Computed values

According to DFT (r2SCAN), Bi₃SbS₃ [No. 11] has a direction-averaged hole mass m_h (harmonic mean) of 0.350 mₑ.

According to hybrid DFT (HSE06), GeSi₄C₅ [No. 156] (at the lattice parameters of SnSi₄C₅) has a calculated E_g^dir of 3.978 eV.

At the LDA (VWN) level, CoNi2Ga [P4/mmm] (-2% biaxial strain in the (001) plane) shows a net magnetic moment μ of 0.44 μB/atom.

At the hybrid DFT (HSE06) level, PbCsH [No. 11] (at the lattice parameters of CsSnH) shows a calculated electronic band gap of 0.92 eV.

At the r2SCAN+rVV10 level, MgCd2SnSe4 [Imm2] shows a reflectance (589 nm) of 32.09 %, an index of refraction at 589 nm of 3.382, a k (589 nm) of 0.847, an index of refraction at 193 nm of 1.658 and a k (193 nm) of 1.812.

According to DFT-PBEsol, L12 SnPt₃ has a volume of 16.1 Å^3/atom. As measured, it has a volume of 16.00 Å³/atom (diffraction).

At the DFT-PBEsol level, PbZnRh₄Sc₂ [No. 166] shows a volume of 15.6 Å^3/atom.

At the DFT (r2SCAN) level, InAl3As3Sb [Amm2] shows a calculated electronic band gap of 0.95 eV.